hybrid DFT (HSE06) gives HfNb3Co8Al4 (Pm-3m) a calculated band gap of 0.0 eV.

optB88-vdW gives Ag$_2$MgSiO$_4$ (I$\bar{4}$) (at 8 GPa) a calculated band gap of 0.8 eV.

DFT (r2SCAN) gives SrB2PtO6 (R-3) a calculated band gap of 2.6 eV.

SCAN+rVV10 predicts that Ti₂NbSiGe₅ (C2, No. 5) has a calculated band gap of 0.0 eV.

hybrid DFT (HSE06) gives ScCoGeC (Pmc2$_1$) a calculated band gap of 0.0 eV.

DFT (r2SCAN) predicts that BaSb3 (P21/c) (-2.4% biaxial strain in the (001) plane) has a calculated band gap of 0.7 eV.

DFT (LDA) gives C$_3$H$_3$BrN$_2$O$_3$ (P2$_1$/m) ((001)-plane biaxial strain: +1%) a calculated band gap of 3.1 eV.

LDA+SOC gives 1T-zirconium disulfide a calculated band gap of 0.7 eV. In experiments on it, the band gap is 1.82 eV.

ωB97X gives CaAgSb (Pnma) ((001)-plane biaxial strain: +0.5%) a calculated band gap of 4.3 eV.

DFT (r2SCAN) predicts that CaSnN₂ (Pmmn, No. 59) has a calculated band gap of 1.2 eV. When CaSnN2 (R-3m) is measured, the band gap is 2.3 eV (UV-vis diffuse reflectance).

hybrid DFT (HSE06) gives RhSn4 (P3121) a calculated band gap of 0.0 eV.

MS-B86bl gives NiCo5Ge3 (P63/mcm) a calculated band gap of 0.0 eV.

hybrid DFT (HSE06) predicts that Ni$_2$AuZn (I4/mmm) ((001)-plane biaxial strain: -2.25%) has a calculated band gap of 0.0 eV.

DFT (r2SCAN) gives URh2Ge2 (I4/mmm) (+1.6% uniaxial strain along [100]) a calculated band gap of 0.0 eV. Experimentally, unstrained URh2Ge2 (phase not stated) has a band gap of 0 eV (a metal, no gap).

hybrid DFT (HSE06) gives AgAu$_3$Ge (C2/c) (same cell size and shape as AgAu$_3$Sn) a calculated band gap of 0.0 eV.

hybrid DFT (HSE06) predicts that In$_3$Al$_2$GaN$_5$P (Cm) has a calculated band gap of 0.0 eV.

HSE06+D3(BJ) gives Ta₄ReSe₁₀ (Cm, No. 8) a calculated band gap of 0.0 eV.

HSE06+D3 predicts that NaHO (P4/nmm) has a calculated band gap of 5.2 eV.

HSE06+D3(BJ) predicts that Hf$_5$S$_6$Te$_4$ (P3m1) ((0001)-plane biaxial strain: +0.75%) has a calculated band gap of 0.2 eV.

B3LYP predicts that YAuOS (Cmme) (+2% biaxial (001) strain at constant perpendicular cell length) has a calculated band gap of 1.8 eV.

hybrid DFT (HSE06) gives Li$_7$Mg$_5$Ni$_4$Ag$_2$ (Cm) a calculated band gap of 0.0 eV.

DFT (r2SCAN) predicts that V$_3$PbC (Cmcm) (at 8 GPa) has a calculated band gap of 0.0 eV.

hybrid DFT (HSE06) gives Rb$_2$GeBr$_2$I$_2$ (I4/mmm) a calculated band gap of 1.8 eV.

hybrid DFT (HSE06) gives MgPb2ZnTe4 (Pmm2) a calculated band gap of 1.2 eV.

DFT (r2SCAN) predicts that Zr$_3$NiO (Cmcm) ((001)-plane biaxial strain: -3%) has a calculated band gap of 0.0 eV.

LDA+SOC predicts that cobalt(III) chloride (C2/m) has a calculated band gap of 0.8 eV.

DFT (PBEsol) predicts that Cs$_2$Rb$_2$HgSb$_2$ (R$\bar{3}$m) ((0001)-plane biaxial strain: -2%) has a calculated band gap of 0.8 eV.

rMS-RPBEl predicts that FePt$_6$Hg (P4/mmm) has a calculated band gap of 0.0 eV.

HSE03 predicts that Zr$_2$FeSi$_2$ (C2/m) has a calculated band gap of 0.0 eV.

v2-sregTM gives TaNbCr2Mo2 (Imm2) a calculated band gap of 0.0 eV.

hybrid DFT (HSE06) predicts that Ba$_3$ScCo$_2$O$_9$ (P$\bar{3}$m1) has a calculated band gap of 0.0 eV.

BEEF-vdW gives TaPt$_6$Pb (Cmmm) (ordered P4/mmm structure) a calculated band gap of 0.0 eV.